Calculated properties

Within HSE06+D3(BJ), Sb6SeS5 (P1) is found to have a computed electronic band gap of 0.00 eV.
Within PET-OMAD-S (machine-learned potential), a (110)-oriented Zr2AuAg surface (P4mm) (4.9 Å slab) is found to have a surface energy per unit area of 1.48 J m⁻².
In_Cu in Cu3Sn (P6_3/mmc) (site fraction 1/18) was studied in DFT-PBEsol, where its D(E) averaged from about 0.4 eV below to about 0.4 eV above EF equals 0.244 states/eV per atom.
Within PBE0-1/3, Al3P2Sb (P-4m2) is found to have a computed largest gap near EF of 2.393 eV and a computed HOMO-LUMO gap of 2.393 eV.
Within DFT-PBEsol, Ni6ZnGa8 (R-3) is found to have a B0 of 143 GPa.
Within SevenNet-0 (machine-learned potential), neutral V_Hg (site 3 of 3) in pinchite (Hg5O4Cl2) (relative to the pure elements, supercell of 44 atoms) is found to have a defect formation energy of 1.87 eV.
The (11-20) surface of Pb2CdSTe2 (P-3m1) (10.8 Å film) was studied in EV93, where its computed lowest direct bandgap equals 1.222 eV.
Rh4Cu5 (I4/mmm) was studied in DFT-PBEsol, where its D(E) averaged from about 0.4 eV below to about 0.4 eV above EF equals 1.100 states/eV per atom.
Within PET-OMAD-S (machine-learned potential), SrY4Se5 (R-3m) is found to have an enthalpy of formation of -1.90 eV per atom.
Within vdW-DF, Ba2SrMnS4O2 (I4/mmm) is found to have a D(E) averaged from about 0.4 eV below to about 0.4 eV above EF of 0.546 states/eV per atom, a spin polarization P close to the Fermi level of 31.05 % and a maximum site-projected spin moment of 1.350 Bohr magnetons.
Within DFT-r2SCAN, a (010)-oriented Ba6PtS5 surface (C2/m) (13.4 Å slab) is found to have an electron affinity χ of 1.86 eV.
Within DFT (LDA), Te_As (site 1 of 4) in CdAl4As4Se (R3m) (site fraction 1/16) is found to have a computed largest gap near EF of 1.298 eV and a computed HOMO-LUMO gap of 0.000 eV.
Within revTPSS, neutral S_Se (site 3 of 4) in Sn2PtS2Se4 (P3m1) (relative to the pure elements, supercell of 63 atoms) (remark: doubtful: it includes the strain energy of another functional's geometry) is found to have a defect formation energy of 0.09 eV.
Within PBEsol+DMFT, Ti3VO8 (Immm) is found to have a computed electronic band gap of 0.47 eV.
Within MACE-MPA-0 (machine-learned potential), MnRe3Al2 (Amm2) is found to have a B0 of 225 GPa.
a (001)-oriented monazite-type lead selenate surface (7.0 Å slab) was studied in DFT-r2SCAN, where its computed lowest direct bandgap equals 3.936 eV. When bulk PbSeO4 (P21/c) is measured, the band gap is 4.3 eV (powder, diffuse reflectance).
a (100)-oriented Ag2CdGeS4 surface (I-42m) (13.9 Å slab) was studied in DFT-r2SCAN, where its electron affinity χ equals 5.27 eV.
MgAcReO6 (P312) was studied in SevenNet-0 (machine-learned potential), where its shear modulus (VRH average) equals 33.09 GPa, its Young's modulus (Voigt–Reuss–Hill average) equals 89.34 GPa, its elastic stiffness c11 equals 153.1 GPa, its elastic stiffness c12 equals 82.88 GPa, its elastic stiffness c13 equals 71.86 GPa and its elastic stiffness c33 equals 137.2 GPa.
Within DFT-HSE06, a (100)-oriented PdNiAu6 surface (I4/mmm) (4.0 Å slab) is found to have a vacuum work function of 5.12 eV.
Neutral V_Cd in LiCd2GaS4 (I-42m) (32-atom supercell) was studied in DFT-r2SCAN, where its computed largest gap near EF equals 2.244 eV and its computed HOMO-LUMO gap equals 0.000 eV.
A neutral Cu vacancy (7-fold site) in AgCu8Se6 (R-3) (30-atom cell, from the pure elements) was studied in rev-vdW-DF2 (remark: doubtful: it includes the strain energy of another functional's geometry), where its defect formation energy equals 0.11 eV.
Sb_Li in antifluorite lithium oxide (site fraction 1/16) was studied in DFT-r2SCAN, where its substitutional energy equals 6.25 eV.
TaRhAl2 (P4/mmm) was studied in r²SCAN+SOC, where its mean atomic volume equals 14.8 Å3/atom.
Within r²SCAN+rVV10, Ni_Ga (3-fold site) in iron trigallide (P4_2/mnm) (site fraction 1/24) (remark: doubtful) is found to have a cell spin magnetic moment of 5 Bohr magnetons and a maximum site-projected spin moment of 1.810 Bohr magnetons.
FeCo2Al3 (P4/mmm) was studied in DFT-PBEsol, where its D(E) averaged from about 0.2 eV below to about 0.2 eV above EF equals 0.592 states/eV per atom, its spin polarization P close to the Fermi level equals -45.14 % and its maximum site-projected spin moment equals 0.433 Bohr magnetons.
Within MS0, the (11-20) surface of SrPt2Si (P6222) (4.1 Å film) is found to have a computed electronic band gap of 0.00 eV.
Within DFT-r2SCAN, Pb_Ge in Cu2CdGeSe2Te2 (C2) (site fraction 1/4) is found to have a substitutional energy of 0.19 eV.
Ag4In4Te7Se (P1) was studied in DFT-HSE06, where its computed electronic band gap equals 0.67 eV.
Hf2S2SeTe (P1) was studied in rVV10 (remark: doubtful: it relaxed to a cell whose proportions differ from the given one's by over 8%), where its D(E) averaged from about 0.4 eV below to about 0.4 eV above EF equals 0.186 states/eV per atom.
a (110)-oriented LaYNiCu surface (F-43m) (4.9 Å slab) was studied in DFT-PBEsol, where its surface energy per unit area equals 0.83 J m⁻².
The (010) surface of TaMn2Co3 (Cmmm) (6.2 Å film) was studied in DFT-PBEsol, where its vacuum work function equals 4.73 eV.
Cl_O in kusachiite (copper bismuth oxide) (site fraction 1/16) was studied in DFT-r2SCAN (remark: not the ground state), where its cell spin magnetic moment equals 3 Bohr magnetons and its maximum site-projected spin moment equals 0.571 Bohr magnetons.